intermetallic Li8Zn (I4/mmm) was studied in PET-OMat-S (machine-learned potential), where its volume per atom equals 18.3 Å³ per atom. MnGe2 (I4/mcm) was studied in PBEsol+DMFT, where its maximum PM-phase persistent d-shell moment equals 1.154 Bohr magnetons, its max. instantaneous d moment equals 2.194 Bohr magnetons and its quasiparticle mass renormalisation equals 2.425. Within WC, intermetallic Sc4NiIn3 (P4/mmm) (no spin) (remark: doubtful: it includes the strain energy of another functional's geometry) is found to have an energy with respect to the ferromagnetically initialized state of -4.54 meV per Ni atom. Within SG4, Ti2TaVGe2 (Immm) is found to have a theoretical Eg of 0.00 eV. CsMnFeCl6 (cesium manganese iron chloride) (P-31c) was studied in DFT-HSE06 (remark: not the ground state), where its theoretical Eg equals 2.36 eV. Within DFT-HSE06, Mg2Al2O5 (magnesium aluminum oxide) (P6_3/mmc) is found to have a me* of 0.36 m_e. C4H5IN2O (P-1) (-3% biaxial strain in the (010) plane) was studied in DFT (LDA), where its theoretical lowest direct bandgap equals 3.491 eV. Within DFT-PBEsol, In3Al3PSb5 (Pmm2) (on the lattice of In3Ga3PSb5) (remark: doubtful) is found to have a RI at 193 nm of 0.440. K2Sb2SSe3 (P1) was studied in DFT-HSE06, where its largest Sb–ligand distance in the first coordination shell equals 2.908 Å. Within vdW-DF-cx, Sn3Si5C6Ge2 (P3m1) is found to have a DOS within ~0.4 eV of EF of 0.133 states/eV per atom. Within SCAN, CdGeTeO6 (P312) is found to have a theoretical Eg of 2.48 eV. Within GW (G0W0 from r²SCAN), MgSb2O6 (magnesium antimonate) (P-31m) is found to have a theoretical Eg of 4.88 eV. As measured, MgSb2O6 (P42/mnm) has an optical gap of 4.3 eV (powder, optical). Within MEAM (force field), intermetallic Cr3Co (Pm-3n) is found to have a softest optical mode frequency at q = 0 (negative if unstable) of 158.5 cm^-1. Within DFT-r2SCAN, SrPbBi4O8 (Cm) (on the lattice of BaSrBi4O8) is found to have a hole eff. mass (directional harmonic avg.) of 3.059 m_e. Within MVS, intermetallic Au2InBi2 (P6_3/mmc) is found to have a DOS within ~0.2 eV of EF of 0.348 states/eV per atom. Within DFT-r2SCAN, Cs2TlCrF6 (Fm-3m) is found to have a volume per atom of 19.3 Å³ per atom. TaPd6Zn (P4/mmm) (at 12 GPa) was studied in DFT-r2SCAN, where its ΔV/V equals -5.264 %. Within DFT-HSE06, FePdAs (iron palladium arsenide) (P4/nmm) (on the lattice of FePdP) is found to have a magnetic moment per atom of 0.52 μB per atom. LaIn2BiSe4 (lanthanum indium bismuth selenide) (P2/m) (-1.2% biaxial strain in the (010) plane) was studied in DFT-r2SCAN, where its threshold energy for strong absorption (10 per micrometer) equals 1.486 eV, its R(589 nm) equals 44.26 %, its RI at 589 nm equals 4.207, its optical constant k at λ = 589 nm equals 1.754, its RI at 193 nm equals 0.937 and its optical constant k at λ = 193 nm equals 1.898. Within DFT-PBEsol, BaGd2Te3 (barium gadolinium telluride) (C2/m) is found to have a theoretical Eg of 0.00 eV. NiTlTe (nickel thallium telluride) (C2/m) (on the lattice of NiTlSe) was studied in DFT-PBEsol, where its DOS within ~0.2 eV of EF equals 0.389 states/eV per atom. Within DFT-PBEsol, Sc4BAs2 (I4/mmm) is found to have an E_f of -0.85 eV per atom. Within DFT-PBEsol, Rb3NaAu2P2 (rubidium sodium gold phosphide) (Pm) is found to have a theoretical Eg of 0.76 eV. Within r²SCAN+D4, CH7N7O4 (Pc) (remark: doubtful) is found to have a hole eff. mass (directional harmonic avg.) of 4.759 m_e. Pt8Sn (I4/mmm) was studied in GFN1-xTB (tight binding) (remark: without LO-TO splitting), where its highest-frequency Γ mode without LO–TO splitting equals 159 cm^-1. CaRhCoP2 (calcium rhodium cobalt phosphide) (I-4m2) (+1.5% biaxial strain in the (100) plane, other dimensions held) was studied in DFT-r2SCAN, where its magnetic moment per atom equals 0.22 μB per atom. Within optB88-vdW, ZnZrO3 (zinc zirconate) (Pnma) is found to have a me* of 0.44 m_e. Within MACE-MPA-0 (machine-learned potential), ZrSnSSe3 (Cm) (remark: doubtful: it includes the strain energy of another functional's geometry) is found to have an E_f of -0.81 eV per atom. Within DFT (LDA), MoCoGaC (molybdenum cobalt gallium carbide) (P-3m1) is found to have a DOS within ~0.2 eV of EF of 0.428 states/eV per atom. Ba2UMnO6 (barium uranium manganese oxide) (Fm-3m) was studied in optB88-vdW+U (remark: doubtful: the cell isn't fully relaxed), where its largest local spin magnetic moment μ_spin equals 1.798 Bohr magnetons. Ba5Ga5Ge (barium gallium germanide) (P-6m2) was studied in PET-OMAD-S (machine-learned potential), where its volume per atom equals 28.8 Å³ per atom. Within DFT-HSE06, PbNb6S16 (lead niobium sulfide) (Amm2) (at 1 GPa) is found to have a volume per atom of 22.3 Å³ per atom.